WSbI (P-6m2), at 4.5 GPa
functional: rev-vdW-DF2
lattice parameter along the a axis: 3.324 angstrom
c-axis length: 14.15 angstrom
D_calc: 10.61 g/cc
average distance from each atom to its closest neighbor: 2.782 angstrom
shortest W nearest-neighbour distance: 2.767 angstrom
first-shell W bond distance (max.): 2.796 angstrom

FeCoSi (P3̄m1), biaxially strained by +1.2% in the (0001) plane
functional: DFT-PBE
lattice parameter along the a axis: 3.993 angstrom
c-axis length: 4.833 angstrom
D_calc: 7.111 g/cc
average distance from each atom to its closest neighbor: 2.401 angstrom
shortest Si nearest-neighbour distance: 2.393 angstrom
first-shell Si bond distance (max.): 2.890 angstrom

high tridymite (silica), biaxially strained by +2% in the (0001) plane, cell otherwise fixed
functional: non-SCC DFTB (tight binding)
E_strain: 14.85 meV atom⁻¹
mean in-plane stress σ∥ (positive = tensile): 7.053 GPa

WMoSe₂Te₂ (P6̄m2), biaxially strained by -2.4% in the (0001) plane
functional: DFT (LDA)
conduction-band effective mass: 0.36 m_0

YAlO3 (I4/mcm)
functional: MACE-MPA-0 (machine-learned potential)
remark: without LO-TO splitting
maximum zone-center phonon frequency (no LO-TO splitting): 771 cm⁻¹

HfTi₂Si₃ (Cmmm), external pressure of 4 GPa
functional: DFT-PBEsol
first-shell Ti bond distance (max.): 2.805 angstrom
volume strain εV: -2.774 %

Sr2SnHfO6 (P4/mmm), at 8 GPa
functional: DFT-r2SCAN
theoretical smallest direct gap: 4.344 eV

CrCl3, sheet
functional: revPBE
magnetization M: 0.75 μB per atom

PbZnS2 (P3m1), on the lattice of PbZnSe2
functional: rev-vdW-DF2
average distance from each atom to its closest neighbor: 2.548 angstrom
average distance from the S site to the atoms in its nearest-neighbour shell: 2.712 angstrom

vacancy-ordered double perovskite Cs2TeCl6 (Fm-3m), at 2 GPa
functional: MACE-MPA-0 (machine-learned potential)
volume: 30.5 Å³/atom
experiment: Cs2TeCl6 (Fm-3m) at ambient pressure: volume 31.65 Å³/atom (diffraction)

Zr3AlN (Cmcm), -1.5% biaxial strain in the (001) plane
functional: SevenNet-0 (machine-learned potential)
volume: 17.4 Å³/atom

Mg₂ZrSiO₆ (R3), constrained to the Mg₂TiSiO₆ lattice
functional: DFT-r2SCAN
remark: doubtful
directionally averaged hole effective mass (harmonic mean): 2.416 m_0

Na2InCrO4 (C2/m), +1.5% biaxial strain in the (001) plane
functional: DFT-r2SCAN
magnetization M: 0.38 μB per atom

Co4MgGe (P-6m2)
functional: DFT-PBE
DOS near EF (about ±0.2 eV): 1.702 states/eV per atom
spin polarization near EF: -61.36 %
largest atomic spin magnetic moment: 1.411 μB

VNbCN (P3m1), biaxially strained by +3% in the (0001) plane
functional: DFT-PBEsol
DOS near EF (about ±0.2 eV): 0.609 states/eV per atom
mean carrier speed at the Fermi energy: 3.461 10⁵ m/s
E_strain: 34.24 meV atom⁻¹
mean in-plane stress σ∥ (positive = tensile): 17.95 GPa

PbSiSb₂ (R3m)
functional: DFT-PBEsol
formation enthalpy: 0.34 eV atom⁻¹

Ag₂In (P6₃/mmc)
functional: DFT-PBE
D_calc: 9.257 g/cc
average distance from each atom to its closest neighbor: 2.837 angstrom
lattice parameter along the a axis: 4.837 angstrom
c-axis length: 5.853 angstrom
average distance from the Ag site to the atoms in its nearest-neighbour shell: 3.073 angstrom

In₃PAs₂ (Imm2)
functional: PET-OMAD-S (machine-learned potential)
volume: 27.3 Å³/atom

CaZrCd₄Sb₄ (P2/m), biaxially strained by -1.5% in the (001) plane, cell otherwise fixed
functional: DFT-PBE
remark: doubtful
DOS near EF (about ±0.2 eV): 0.333 states/eV per atom

InSbSe3 (R3m), -0.75% biaxial strain in the (0001) plane
functional: r2SCAN+D3(BJ)
theoretical band gap Eg: 0.69 eV
experiment: unstrained InSbSe3 (α, orthorhombic): band gap 1.1 eV

isoferroplatinum (Pt₃Fe)
functional: DFT-PBEsol
lattice parameter along the a axis: 3.856 angstrom
D_calc: 18.56 g/cc
average distance from each atom to its closest neighbor: 2.727 angstrom
experiment: a = 3.86 Å (L1_2 cubic), density 18.42 g/cm³ (isoferroplatinum, calculated from X-ray cell)

Ta3VN4O4 (Cm), +3% uniaxial strain along [010], other dimensions held
functional: DFT-r2SCAN
E_strain: 12.12 meV atom⁻¹
uniaxial stress (tension positive): 10.19 GPa

RuCoPtSi₆ (Imm2), biaxially strained by +1.5% in the (100) plane
functional: DFT-PBE
lattice parameter along the a axis: 3.808 angstrom
cell length b: 6.274 angstrom
c-axis length: 11.12 angstrom
D_calc: 6.543 g/cc
average distance from each atom to its closest neighbor: 2.361 angstrom
shortest Co nearest-neighbour distance: 2.307 angstrom

cubic ZIS
functional: DFT-PBEsol
conduction-band effective mass: 0.12 m_0

gallium nitride (GaN) (R3̄m)
functional: DFT-PBEsol
remark: without LO-TO splitting
maximum zone-center phonon frequency (no LO-TO splitting): 861 cm⁻¹
experiment: GaN (F-43m): highest zone-centre phonon 552 cm⁻¹

Na₄H₃F (P4/mmm), under +1.5% shear between [110] and [001]
functional: DFT-PBEsol
lowest zone-center optical phonon frequency (negative if imaginary): 100.7 cm⁻¹

Ta₂CuAl (Pmmm)
functional: DFT-PBEsol
lattice parameter along the a axis: 2.814 angstrom
cell length b: 3.977 angstrom
c-axis length: 5.532 angstrom
D_calc: 12.14 g/cc
average distance from each atom to its closest neighbor: 2.749 angstrom

chalcopyrite magnesium silicon nitride (I4̄2d)
functional: SevenNet-0+D3(BJ) (machine-learned potential)
relative energy E_rel (reference: Pna21 structure): 29.90 meV atom⁻¹

CaCoO2 (P4/mmm)
functional: PW91+U
total DOS at the Fermi energy: 0.294 states/eV per atom
mean carrier speed at the Fermi energy: 3.878 10⁵ m/s
spin polarization near EF: -66.04 %
largest atomic spin magnetic moment: 2.524 μB

rock-salt zirconium nitride (Fm3̄m), biaxially strained by +3% in the (001) plane, cell otherwise fixed
functional: DFT-r2SCAN
lowest zone-center optical phonon frequency (negative if imaginary): 407.3 cm⁻¹

Ni₂InSb (Pmm2), external pressure of 4 GPa
functional: DFT-PBEsol
volume: 15.7 Å³/atom

copper (Cu)
functional: DFT-PBE
lattice parameter along the a axis: 3.634 angstrom
D_calc: 8.792 g/cc
average distance from each atom to its closest neighbor: 2.570 angstrom
experiment: a = 3.61 Å (cubic), density 8.96 g/cm³ (cubic, 298 K)